K4Bi2O5 (P-1); r2SCAN; volume: 20.6 Å³/atom
Pt3Ge2 (Cmcm); r2SCAN; energy of formation: -0.43 eV/atom
MgIn2Te4 (magnesium indium telluride) (I-4, no. 82); r2SCAN; electronic permittivity by r2SCAN: 7.54
Sr-Cd-Sn compound Sr2Cd6Sn3 (P-62m, no. 189); r2SCAN+rVV10; volume: 26.9 Å³/atom
Y6Te5S (C2/m, no. 12); r2SCAN; density: 5.92 g/cm³; energy above competing phases: 18 meV/atom; cohesive energy: 4.92 eV/atom; states at Fermi level: 0.15 per eV per atom
Ga4SiO8 (C2/m); r2SCANh; theoretical least direct gap: 4.46 eV; theoretical band gap with spin-orbit coupling: 4.44 eV; density: 5.36 g/cm³; energy above competing phases: 65 meV/atom
Gd-Pd-Tl compound Gd3Pd2Tl3 (P-62m, no. 189); r2SCAN; volume: 24.3 Å³/atom
zinc-blende GaAs (F-43m); HSE06; net moment: 0.00 μB/atom
Co-Zn compound Co4Zn (I4/m, no. 87), (121) face; RPBE; adsorption energy of H by RPBE: -0.47 eV; adsorption energy of OH by RPBE: -0.13 eV; adsorption energy of H less that of OH by RPBE: -0.34 eV
Ru-V-In compound Ru2VIn (Fm-3m, no. 225), (100) face; r2SCAN; work function: 3.71 eV
NaTlBaO3 (sodium thallium barium oxide) (Cmcm, no. 63); HSE06; theoretical band gap: 1.73 eV
Mg-Zr-Ag compound Mg2Zr2Ag (I4/mmm, no. 139); r2SCAN; volume: 21.1 Å³/atom
Cs3PrSb2O6 (P-3m1, no. 164); HSE06 (remark: 4f levels left out); theoretical band gap: 3.95 eV
Y5Al2Te2 (yttrium aluminum telluride) (Cmce, no. 64); r2SCAN+rVV10; net moment: 0.33 μB/atom
La2C2Te (C2/c, no. 15); r2SCAN+rVV10; volume: 23.7 Å³/atom
SrGd2BeO5 (strontium gadolinium beryllium oxide) (Pna21, no. 33), (210) face; r2SCAN; surface energy: 1.27 J/m2
Sc2ZnN (scandium zinc nitride) (P4/nmm, no. 129); r2SCAN; density: 4.67 g/cm³; energy above competing phases: 152 meV/atom; cohesive energy: 4.72 eV/atom; states at Fermi level: 0.35 per eV per atom
orthorhombic stannous tungstate; DD-r2SCANH with spin-orbit coupling; theoretical band gap: 2.08 eV; vs measured: band gap = 1.7 eV (α, orthorhombic)
LiAgTiF6 (lithium silver titanium fluoride) (P321, no. 150); r2SCAN; density: 3.89 g/cm³; energy above competing phases: 22 meV/atom; cohesive energy: 4.63 eV/atom
TaCoB2 (tantalum cobalt boride) (Pnma, no. 62); r2SCAN; density: 11.56 g/cm³; energy above competing phases: 18 meV/atom; cohesive energy: 6.88 eV/atom; states at Fermi level: 0.33 per eV per atom
α-bismuth tantalate; HSE06; energy of formation: -2.26 eV/atom
Ba-Zn-In compound BaZnIn (C2/m, no. 12); r2SCAN+rVV10; bulk modulus: 30 GPa
HgS2 (mercury sulfide) (Pa-3, no. 205); HSE06; net moment: 0.00 μB/atom
Mg3SbN (Pm-3m); HSE06; theoretical least direct gap: 1.56 eV; vs measured: Mg3SbN (Pm-3m): smallest direct gap = 1.3 eV (film, 295 K, optical absorption onset)